Computed values

Zr9W4B (space group No. 194) by DFT-r2SCAN -> elongation of the equilibrium crystal shape 1.15, flatness of the Wulff polyhedron 1, percentage area of the main crystallographic form in the equilibrium habit 28 %, mean surface energy of the equilibrium morphology 2.20 J/m², formation energy of a 5 nm nanoparticle 0.224 eV/atom, Wadell sphericity of the Wulff polyhedron 0.97
BaAl2GeS6 (space group No. 1) by DFT-r2SCAN -> formation enthalpy -1.3 eV/atom
ThCu2Si2 (space group No. 139) by derived from r2SCAN, and from the RPA on the lowest face (on RPBE's orbitals, with r2SCAN's relaxation) -> shear modulus × atomic spacing / surface energy (RPA) 13.5
stibiotantalite (TaSbO4), ISPIN = 1 by DFT-HSE06 -> volume per atom 14 Å^3/atom [lab value: TaSbO4 (Pnna): volume 13.37 Å³/atom (diffraction)]
CuNiSe2 (space group P-1), (10-1) surface by DFT-r2SCAN -> specific surface energy 0.4 J/m²
Rb2Zn3SiAs4 (space group No. 21) by r2SCAN+rVV10 -> formation enthalpy -0.5 eV/atom
YCuTe2 (space group No. 10) by DFT-HSE06 -> computed Eg^dir 1.29 eV, computed band gap in the presence of spin-orbit coupling 0.61 eV, density 5.98 g cm⁻³, energy above the convex hull of competing phases 14 meV atom⁻¹ [lab value: YCuTe2 (low-temperature trigonal, P-3m1): band gap 0.6 eV (ceramic)]
C3A (space group No. 139), site: Ca1 by an estimate of Ce³⁺'s light (r2SCAN+U ΔSCF and a learned potential's force constants) -> predicted Stokes shift ΔS of the Ce³⁺ activator 0.25 eV, est. emission FWHM per band (Ce³⁺ doublet, 300 K) 221 meV
Zr4CuP (space group No. 124), (332) slab by DFT-r2SCAN -> vacuum work function 3.8 eV
Bi2TeS5 (space group P21/m) by r2SCAN+rVV10 -> computed energy band gap 1.7 eV
InGa2AlO6 (space group No. 15), O interstitial (O_i) by r2SCAN, against HSE06's band edges -> donor transition level below the conduction band minimum 3.08 eV, acceptor ionization energy ΔEA from the valence band edge 2.85 eV, ionization energy of the deepest defect level, measured from the nearer band edge 0.99 eV
K2ZnI4 (space group P21/m) by DFT-HSE06 -> computed Eg^dir 4.20 eV
Li2SrI4 (space group C2/m), (100) surface by r2SCAN+rVV10 -> specific surface energy 0.1 J/m²
iridium dinitride (space group No. 14), S in an interstitial position (S_i) by r2SCAN, against HSE06's band edges -> donor transition level below the conduction band minimum 0.56 eV, ionization energy of the deepest defect level, measured from the nearer band edge 0.56 eV
Zr3Te2S4 (space group P3m1) by DFT-r2SCAN -> density 4.52 g cm⁻³, energy above the convex hull of competing phases 13 meV atom⁻¹, cohesive energy of the solid 5.25 eV/atom, DOS at the Fermi level 0.10 per eV per atom
YAuTe2 (space group No. 156) by r2SCAN+rVV10 -> density 7.40 g cm⁻³, energy above the convex hull of competing phases 120 meV atom⁻¹, cohesive energy of the solid 4.24 eV/atom